Computed values

When cubic perovskite KZnF₃ is calculated with r²SCAN+rVV10 (remark: without LO-TO splitting), the ω_max(Γ) is 441 cm-1. Experimentally, it has a highest zone-centre phonon of 408.1 cm⁻¹ (single crystal, infrared reflectivity at room temperature). We ran r²SCAN on HfTc₇Ga (space group Fmm2, No. 42) (nonmagnetic calculation) and found that its cell volume per atom is 14.8 Å3/atom. When Ba₂Au (space group R-3m, No. 166) is calculated with r²SCAN, the net magnetic moment μ is 0.00 Bohr magnetons per atom. We ran r²SCAN on VFeP (space group F-43m, No. 216) and found that its cell volume per atom is 12.4 Å3/atom. We ran r²SCAN on La₅Sn₃ (space group I4/mcm, No. 140) and found that its cell volume per atom is 33.4 Å3/atom. We ran r²SCAN on Pb7O4(BO3)Br3 (space group C2/c) and found that its net magnetic moment μ is 0.00 Bohr magnetons per atom. We ran HSE on Ca₂CdBiAs (space group Cmc2₁, No. 36) and found that its formation energy from the elements is -0.90 eV per atom. When Li2BeAs (space group P4/nmm) is calculated with r²SCAN, the theoretical density is 2.44 g/cm3, the ΔE vs. competing phases is 381 meV atom⁻¹, the E_coh per atom is 2.70 eV per atom and the electronic DOS g(EF) is 0.19 per eV per atom. We ran r²SCAN+D3, averaged at 300 K on α-SbBr₃ and found that its ⟨mh*⟩ is 2.477 m_e. We ran HSE on Sr₃CdTa₂O₉ (space group P-3m1, No. 164) and found that its computed smallest valence-to-conduction band separation at the same k-point is 5.28 eV. When CdP₄ (space group P2₁/c, No. 14) is calculated with r²SCAN, the computed smallest valence-to-conduction band separation at the same k-point is 0.81 eV. When CdP4 (P21/c) is measured, the optical gap is 1.0 eV (monoclinic, polycrystal, 300 K, optical absorption edge). When double perovskite Ba2YBiO6 (space group Fm-3m) is calculated with HSE, the computed smallest valence-to-conduction band separation at the same k-point is 3.97 eV. When CoGaO₃ (space group R-3, No. 148) is calculated with r²SCAN+U, the theoretical density is 6.45 g/cm3 and the ΔE vs. competing phases is 48 meV atom⁻¹. We ran r²SCAN, of the electrons alone, at long wavelengths on TiPN₃ (space group Pmc2₁, No. 26) and found that its index of refraction (n) is 2.639 and its birefringence is 0.473. We ran HSE on LiMgN (space group Pnma) and found that its computed energy band gap is 3.49 eV. In the lab, LiMgN (alloy, Fm-3m) shows a band gap of 3.3 eV. We ran a calculation of effective masses (r²SCAN on HSE06's structure, without spin-orbit coupling) on Ba2HgWO6 (space group I-42m) and found that its hole effective mass in the lightest direction is 3.53 m_e, its effective hole mass mh* along the direction of largest mass is 10.57 m_e, its splitting between the top two valence bands at the VBM is 0.00 eV, its minimum CB to CB+1 separation ΔE_min around the CBM is 0.35 eV and its smallest energy separation to the next band among states near the valence band maximum is 0.00 eV. When W₂Re (space group P-3m1, No. 164) is calculated with r²SCAN, the cell volume per atom is 15.5 Å3/atom. We ran GGA-PBEsol on CaLaH₅ (space group R3m, No. 160) and found that its cell volume per atom is 11.7 Å3/atom. We ran HSE on CaGeP2S6 (space group P21) and found that its computed energy band gap is 3.15 eV. When LiZnSiPN4 (space group Pc) is calculated with HSE, the computed energy band gap is 5.76 eV. When La₂GeI₂ (space group P-3m1, No. 164) is calculated with r²SCAN+rVV10, the average electron effective mass is 0.41 m_e. We ran r²SCAN+rVV10 on CsPd₂Br₉ (space group P-6m2, No. 187) (nonmagnetic calculation) and found that its computed smallest valence-to-conduction band separation at the same k-point is 0.70 eV. We ran r²SCAN+rVV10 on Te₇O₁₂F₄ (space group P1, No. 1) and found that its formation energy from the elements is -1.34 eV per atom. When 3R-AgInO₂ is calculated with r²SCAN+rVV10, the net magnetic moment μ is 0.00 Bohr magnetons per atom.